DFT results

When Al2 As1 Sb1 in P4̄m2 is calculated with PET-OMat-S (machine-learned potential), the mixing enthalpy with respect to F4̄3m AlSb and F4̄3m AlAs is 29.85 meV per atom.
When As1 Nb3 P5 Ta3 in Cm is calculated with r²SCAN, the calculated band gap Eg is 0.00 eV.
When Al1 Co1 Rh1 Ti1 in P4mm is calculated with PBEsol, the mean atomic volume is 13.0 A^3/atom.
When Bi2 Nb2 Se7 Te1 in Pm is calculated with PBE+D3(BJ), the enthalpy of formation is -0.44 eV atom⁻¹.
We ran LDA+SOC on an atomically thin sheet of 3R-molybdenum(IV) selenide (4 layers) (remark: doubtful) and found that its ionization potential (IP) is 5.01 eV.
We ran RPBE on a sheet of 1T-SnSe2 in P-3m1 (4 layers) and found that its EA is 5.14 eV. Measurements on SnSe2 (P-3m1) find an electron affinity of 5.18 eV (n-type).
We ran PBEsol on a (110)-oriented slab of Co1 Fe1 (about 8 Å thick) and found that its a is 2.803 Å, its lattice constant b is 3.964 Å, its nearest-neighbor distance averaged over all atoms is 2.380 Å and its vertical height h between the lowest and highest atoms is 5.976 Å.
When Pd3AgCu2Sn2 in Pm is calculated with revPBE+SOC (remark: doubtful: it includes the strain energy of another functional's geometry), the enthalpy of formation is -0.24 eV atom⁻¹.
We ran SCAN on CdI2-type palladium ditelluride and found that its average DOS within approximately ±0.4 eV of the Fermi level is 0.462 states/eV per atom.
When Bi1 Na1 S1 Se1 in R3m is calculated with PBEsol, the calculated band gap Eg is 1.24 eV.
We ran HSE06@PBE on an atomically thin sheet of Ga1 In1 S2 in P3̄m1 (3 layers) (remark: doubtful) and found that its EA is 4.02 eV.
We ran GFN1-xTB (tight binding) on Ge1 Si3 in Cc and found that its mean atomic volume is 20.8 A^3/atom.
When the (11-20) surface of WC-type NbN in P-6m2 (7.4 Å film) is calculated with PBE, the surface energy γ is 2.86 J/m².
When a (100) slab of hafnium(IV) oxide in P4₂/nmc (19.7 Å film) is calculated with r²SCAN+D3(BJ)-ATM, the surface energy γ is 1.61 J/m².
When a (110) slab of Al3 Rh1 in P4/mmm (6.1 Å film) is calculated with r²SCAN, the work function φ is 4.58 eV.
When a sheet of MoSSe in P63mc (2 layers) is calculated with LDA, the calculated minimum direct band gap is 1.173 eV.
When an atomically thin sheet of S5 Se1 Sn3 in R3 (2 layers) is calculated with PBEsol+D3(BJ) (remark: doubtful), the EA is 5.33 eV.
When Ge2 Si1 Sn1 in P3m1 (under +2% of biaxial strain in the (0001) plane) is calculated with PBE, the average DOS within approximately ±0.4 eV of the Fermi level is 0.109 states/eV per atom.
When C substituting for N (next to 1 Hf, 3 Nb and 2 Ta) in HfTaNb4N6 in Pm (1 in 12) is calculated with r²SCAN, the a is 3.006 Å, the lattice constant b is 5.544 Å, the unit-cell edge length c is 7.948 Å, the ⟨d⟩ from the doped site to its 6 NNs is 2.215 Å and the change in average atomic volume is 0.389 %.
When the (100) surface of ZrCuSiAs in P4/nmm (3.6 Å film) is calculated with r²SCAN (remark: doubtful: it includes the strain energy of another functional's geometry), the surface energy γ is 1.52 J/m².
We ran PBE+D3(BJ) on Bi at the S position (next to 3 Ti) in S4 Sn1 Ti1 in P3̄m1 (under -1.2% of biaxial strain in the (0001) plane, 1 in 16) (remark: doubtful) and found that its net μ_spin per cell is 0.143 μB and its maximum atom-resolved spin moment is 0.031 μB.
When Ta at the Ti position (site 2 of 6) in Ti3 Zr2 in Cm (1 in 18) is calculated with PBEsol, the a is 10.96 Å, the lattice constant b is 3.083 Å, the unit-cell edge length c is 11.30 Å, the ⟨d⟩ from the doped site to its 12 NNs is 2.981 Å and the change in average atomic volume is 0.120 %.
When Co2 Fe1 Mn1 in Imm2 is calculated with PBE, the magnetization M is 2.20 μB/atom.
When a (100) slab of orthorhombic zinc(II) chloride (9.6 Å film) is calculated with PBEsol, the EA is 3.92 eV.
When Cd6Te2S3Se in Cm is calculated with vdW-DF, the enthalpy of formation is -0.64 eV atom⁻¹.
We ran PBEsol on a (0001)-oriented slab of zirconium (about 13 Å thick, with Ti for the outermost Zr) and found that its nearest-neighbor distance averaged over all atoms is 2.941 Å, its vertical height h between the lowest and highest atoms is 9.692 Å and its nearest-neighbour separation between a substitutional atom and the host film is 2.881 Å.
When a (100) slab of indium metal in I4/mmm (15.4 Å film) is calculated with LDA, the work function φ is 4.08 eV. In experiments on In (tetragonal, In type, I4/mmm), the work function is 4.08 eV.
We ran PBEsol on ilmenite-type zinc metatitanate in R3̄ and found that its enthalpy of formation is -2.48 eV atom⁻¹. As measured, it has a formation enthalpy of -309.1 kcal/mol (298 K).
We ran PBE on a (112̄0) slab of Hg1 K4 P2 in R3̄m (8.4 Å film) and found that its EA is 2.42 eV.
We ran MACE-MPA-0 (machine-learned potential) on gamma-magnesium silver antimonide and found that its mean atomic volume is 23.8 A^3/atom. In the lab, MgAgSb (I-4c2) shows a volume of 22.27 Å³/atom (diffraction).
We ran PBE0@PBE on a (010) slab of monoclinic digallium trisulfide in Cc (9.5 Å film) and found that its EA is 3.40 eV.
When Au substituting for Cd in CdIn2Se4 in P-42m (1 in 4) is calculated with PET-OMat-S (machine-learned potential), the substitutional energy is 1.85 eV.